First-principles data

HfRhPdSn in #216 by PBEsol → electronic density of states near the Fermi level (within about 0.2 eV) 0.575 states/eV per atom, mean carrier speed at the Fermi energy 3.888 10⁵ m/s
LaIrAl2 in Cmcm, (001) surface, 14.6 Å film by r2SCAN → electronic density of states near the Fermi level (within about 0.2 eV) 0.590 states/eV per atom
Ti4Co in I4/m, (100) surface, 3.5 Å film by r2SCAN → electronic density of states near the Fermi level (within about 0.2 eV) 1.226 states/eV per atom
VMo2, (010) surface slab, ≈11-Å-thick layer, film plane {110} in the underlying cubic frame, outermost V exchanged for Nb by r2SCAN → electronic density of states near the Fermi level (within about 0.2 eV) 0.765 states/eV per atom
Zr2PdAl2 in P4/mbm, (100) surface, 9.7 Å film by r2SCAN → electronic density of states near the Fermi level (within about 0.2 eV) 0.603 states/eV per atom
MAX-phase Mo2GaC, (10-10) facet, 13.1 Å thick by HSE06 → electronic density of states near the Fermi level (within about 0.2 eV) 0.546 states/eV per atom
Cu2SiSe4 in #121, (101) facet, 4.7 Å thick by PBEsol → electronic density of states near the Fermi level (within about 0.2 eV) 0.985 states/eV per atom
Sc2O in #141, (110) facet, 10.8 Å thick by PBEsol → electronic density of states near the Fermi level (within about 0.2 eV) 0.956 states/eV per atom
Mg2La8In in C2/m, (110) surface, 10.4 Å film by r2SCAN → electronic density of states near the Fermi level (within about 0.2 eV) 1.317 states/eV per atom
Y6BiSe5 in C2/m, (010) surface, 12.3 Å film by PBEsol → electronic density of states near the Fermi level (within about 0.2 eV) 0.463 states/eV per atom
Mg4RhNi in #97 by LDA (remark: doubtful) → electronic density of states near the Fermi level (within about 0.2 eV) 0.478 states/eV per atom
IrPtGe4, (110) surface slab, roughly 8 angstroms thick by TM (remark: doubtful) → electronic density of states near the Fermi level (within about 0.2 eV) 0.440 states/eV per atom
TiTa4Mo5 in #123, (101) facet, 9.4 Å thick by r2SCAN (remark: doubtful) → electronic density of states near the Fermi level (within about 0.2 eV) 0.855 states/eV per atom
nickel in #166 by r2SCAN → electronic density of states near the Fermi level (within about 0.2 eV) 1.066 states/eV per atom, mean carrier speed at the Fermi energy 3.067 10⁵ m/s, spin polarisation near the Fermi level -72.96 %, max. atomic spin moment ms 0.799 Bohr magnetons; vs measured: Ni (Fm-3m): ordered moment = 0.62 μB (for Ni, neutron scattering)
TiNi2Al5 in #139, (100) facet, 5.9 Å thick by PBEsol → electronic density of states near the Fermi level (within about 0.2 eV) 0.483 states/eV per atom
Pd4Cu3Sn2 in #12, (100) facet, 8.0 Å thick by r2SCAN+SOC (remark: doubtful) → electronic density of states near the Fermi level (within about 0.2 eV) 0.360 states/eV per atom